DFT results

When Mo5Ge3 in I4/mcm (+1.5% shear strain between [100] and [001]) is calculated with HISS, the computed electronic band gap is 0.0 eV. In experiments on unstrained Mo5Ge3 (I4/mcm), the band gap is 0 eV (metallic, no gap).
We ran HSE06+D3 on hexagonal Xe in P63/mmc, hexagonal (external pressure of 8 GPa) and found that its computed electronic band gap is 7.5 eV. In experiments on Xe (fcc, Fm-3m) at ambient pressure, the band gap is 9.3 eV.
We ran HSE12 on WRu2Zn in P4/mmm and found that its computed electronic band gap is 0.0 eV.
We ran HSE on tetragonal FePdSb in P4/nmm, tetragonal and found that its computed electronic band gap is 0.0 eV.
When In5Ga3Te4Se4 in P3m1 (-1% biaxial strain in the (0001) plane) is calculated with DFT-LDA, the computed electronic band gap is 0.1 eV.
We ran GW (G₀W₀@HSE06) on triclinic C16H4Cl4N4 in P-1, triclinic (-0.5% equibiaxial strain in (010)) and found that its computed electronic band gap is 3.4 eV.
We ran HSE on orthorhombic ScInSi2O7 in Imma, orthorhombic and found that its computed electronic band gap is 4.6 eV.
When orthorhombic Co4PdNi in Amm2, orthorhombic is calculated with SOGGA, the computed electronic band gap is 0.0 eV.
We ran EV93 on monoclinic AgTe2O5 in C2/c, monoclinic and found that its computed electronic band gap is 0.0 eV.
When tetragonal Ba5SrLa2In8 in I4/mmm, tetragonal is calculated with HSE12, the computed electronic band gap is 0.0 eV.
We ran HSE on antiperovskite Sc3InN in Pm-3m (at 1.5 GPa) and found that its computed electronic band gap is 0.0 eV.
We ran DD-r2SCANH on tetragonal Cs2LiLuI6 in I4/mmm, tetragonal and found that its computed electronic band gap is 5.4 eV.
We ran HSE06+D3(BJ) on orthorhombic TiSn4 in Cmmm, orthorhombic and found that its computed electronic band gap is 0.0 eV.
When triclinic NaAgI6 in P-1, triclinic (+1.5% equibiaxial strain in (001)) is calculated with HSE, the computed electronic band gap is 0.9 eV.
We ran DD-RSH-CAM on α-cristobalite GeO2 (uniaxial ε_[100] = +2%, ε⊥ = 0) and found that its computed electronic band gap is 8.3 eV. Experiment gives unstrained GeO2 (rutile, P42/mnm) a band gap of 4.68 eV (10 K, optical absorption).
We ran PBEsol+DMFT on hexagonal FeMg6Ge2 in P-62m, hexagonal (ε_biax = -4.5% in the (11-20) plane, all other strains zero) and found that its computed electronic band gap is 0.0 eV.
We ran HSE on SrCaMgPAs in Cmc21 (+1.2% biaxial strain in the (100) plane) and found that its computed electronic band gap is 2.0 eV.
When orthorhombic CCl2F3I in Cmce, orthorhombic (-2.4% strain applied along the [001] axis) is calculated with SOGGA11-X, the computed electronic band gap is 5.4 eV.
We ran HSE on Zr10CrW in P-1 (+0.8% biaxial strain in the (001) plane) and found that its computed electronic band gap is 0.0 eV.
When Cu2HgSnS4 in I-42m is calculated with HSE, the computed electronic band gap is 0.7 eV. As measured, it has a band gap of 0.9 eV (powder, diffuse reflectance).
When orthorhombic MnRu3 in Pmmn, orthorhombic is calculated with GGA-PBEsol, the computed electronic band gap is 0.0 eV.
We ran HSE on Hf4ZrN4 in I4/m (-0.5% biaxial strain in the (001) plane) and found that its computed electronic band gap is 0.0 eV.
When triclinic C18H10Cl2O2Se2 in P-1, triclinic is calculated with DD-RSH-CAM, the computed electronic band gap is 2.8 eV.
We ran SCAN+rVV10 on WO3 in P6/mmm and found that its computed electronic band gap is 0.0 eV. Measurements on WO3 (P21/c) find a band gap of 2.75 eV.
When hexagonal BaLiBi in P63/mmc, hexagonal (+3.6% shear deformation between [0001] and [1-100]) is calculated with rMGGAC, the computed electronic band gap is 1.1 eV.
We ran GGA-PBEsol on monoclinic Ti8CoIr in P21/m, monoclinic and found that its computed electronic band gap is 0.0 eV.
We ran WC on trigonal In3AlN3Sb in P3m1, trigonal and found that its computed electronic band gap is 0.0 eV.
We ran r²SCAN on tetragonal Sr2Pd4As3 in I-4m2, tetragonal (ε_biax = +1% in the (001) plane, all other strains zero) and found that its computed electronic band gap is 0.0 eV.
When C10H6Tl2F4N4 in C2/m (at 2 GPa) is calculated with HSE06+D3(BJ), the computed electronic band gap is 3.0 eV.
When Ca2MgPd4Ga3 in P-4m2 is calculated with HSE12+SOC, the computed electronic band gap is 0.0 eV.
When trigonal Li7Ni2 in P-31m, trigonal (at the lattice parameters of Li7Au2) is calculated with r²SCAN, the computed electronic band gap is 0.0 eV.
When rhombohedral K2TaNbO6 in R3m, rhombohedral is calculated with RS-DDH, the computed electronic band gap is 4.0 eV. Measurements on KTa0.5Nb0.5O3 (alloy) find a band gap of 3.6 eV.